Calculated properties

PBEsol gives GeBi₂Se₂Te₂ (I-4m2) a volume of 30.2 Å³ per atom.
PBEsol gives LaLuGa2O6 (I-42m) a volume of 11.1 Å³ per atom.
MACE-MPA-0 (machine-learned potential) predicts that V6FeGe (Pm-3) has a volume of 12.7 Å³ per atom.
PBEsol predicts that ordered CdSe₀.₅Te₀.₅ (P3m1) (under 8 GPa) has a volume of 27.7 Å³ per atom.
r2SCAN gives ordered Hf₀.₂₅Ti₀.₇₅O₂ (Cmmm) (-1.5% (100) biaxial strain) a volume of 10.7 Å³ per atom.
PET-OMat-S (machine-learned potential) gives Ru₂Pd₂Si₃Ge (Pm) a volume of 14.6 Å³ per atom.
PET-OMAD-S (machine-learned potential) predicts that PbTiN₂ (P4/nmm) (-1.2% (100) biaxial strain) has a volume of 13.8 Å³ per atom.
rigid-ion Morse (force field) predicts that bridgmanite (MgSiO3) (Pnma) (+1.5% uniaxial strain along [100]) has a volume of 8.7 Å³ per atom. Measurements on unstrained MgSiO3 (Pnma) find a volume of 8.13 Å³/atom (diffraction).
PBE predicts that CoAg (R-3m) has a volume of 14.6 Å³ per atom.
PBE predicts that LiGaS2 (R3m) has a volume of 18.3 Å³ per atom. In the lab, LiGaS2 (Pna21) shows a volume of 20.01 Å³/atom (diffraction).
PET-MAD-S 1.6 (machine-learned potential) predicts that α-B (R-3m) (-1.6% biaxial strain in the (10-10) plane) has a volume of 6.9 Å³ per atom. In experiments on unstrained B (R-3m), the volume is 7.32 Å³/atom (diffraction).
PBE+D3(BJ) predicts that ordered Ge₀.₅Si₀.₅O₂ (Cmmm) (uniaxially strained by -1% along [001]) has a volume of 8.7 Å³ per atom.
PBEsol gives Y3CCl5 (P-62m) a volume of 22.5 Å³ per atom.
PBE predicts that HfTiFe₂H₂ (Amm2) has a volume of 10.4 Å³ per atom.
PBE gives GeSi₆C₇ (R3m) (uniaxially strained by +1% along [11-20]) a volume of 10.8 Å³ per atom.
rVV10 gives PtNi₃Al₄ (P4/mmm) a volume of 12.9 Å³ per atom.